First-principles data

## Ga$_3$Al$_5$P$_5$As$_3$ in Cm, neutral Ga vacancy defect (site 3 of 3), vs. pure elements, 32 atoms/cell
PBEsol+D3(BJ) results
remark: doubtful: it includes the strain energy of another functional's geometry
defect formation enthalpy ΔH$_f$: 3.85 eV

## AgNCO in P21/m, sheet, 2 layers
rVV10 results
ionization potential (IP): 7.43 eV

## ZnIn$_3$AsSe$_4$ in P1, neutral Ar interstitial defect, supercell of 36 atoms
r2SCAN meta-GGA results
calculated maximum bandgap in the neighbourhood of the Fermi energy: 1.165 eV
calculated HOMO-LUMO energy gap ΔE$_{HL}$: 1.165 eV

## Au (gold) in Im-3m, Cr at a substitutional site, doped with 3.12% chromium
PBEsol+DMFT results
largest paramagnetic-state d-shell local moment at long times: 4.416 μ_B
largest instantaneous d-shell moment m$_{inst}$: 4.487 μ_B

## LaCuO$_3$ in R-3c, substitutional Sn impurity at the Cu site, 1 of 8 replaced
DFT-LDA results
average DOS within approximately ±0.4 eV of the Fermi level: 0.279 states/eV per atom

## Li$_5$NBr$_2$ in Immm, (010) facet, film thickness 12.0 Å
r2SCAN meta-GGA results
ionization potential (IP): 3.21 eV

## Pt3Cu2 in P4/m, neutral Pt vacancy (next to 6 Cu and 6 Pt), 30-atom cell
r2SCAN+SOC results
average DOS within approximately ±0.4 eV of the Fermi level: 0.864 states/eV per atom

## PbSe$_2$ (lead diselenide) in I4/mcm, substitutional Au impurity at the Pb site, 1 of 8 replaced
HSE06 hybrid DFT results
calculated maximum bandgap in the neighbourhood of the Fermi energy: 0.294 eV
calculated HOMO-LUMO energy gap ΔE$_{HL}$: 0.000 eV

## Ga$_4$NP$_2$As in Cm, substitutional Te impurity at the P site (site 2 of 2), 1 of 8 replaced
DFT-LDA results
calculated HOMO-LUMO energy gap ΔE$_{HL}$: 0.000 eV

## ZnO (zinc oxide) in I4/m
r2SCAN meta-GGA results
atomic volume: 14.1 Å³ per atom
expt.: ZnO (P63mc): volume = 11.90 Å³/atom (293 K, diffraction)

## TaMn$_2$Ge in P4/mmm
DFT (PBEsol) results
average DOS within approximately ±0.4 eV of the Fermi level: 0.813 states/eV per atom
spin polarization near the Fermi level: -47.11 %
Voigt–Reuss–Hill shear modulus: 114.6 GPa
isotropic Young's modulus in the Voigt–Reuss–Hill (VRH) scheme: 296.2 GPa
C$_{11}$: 385.6 GPa
C$_{12}$: 153.3 GPa

## MoZnInF6 in P312, neutral Zn interstitial, 27-atom cell
DFT (PBEsol) results
net spin magnetization integrated over the cell: 9 μ_B
highest spin moment of any atom: 1.890 μ_B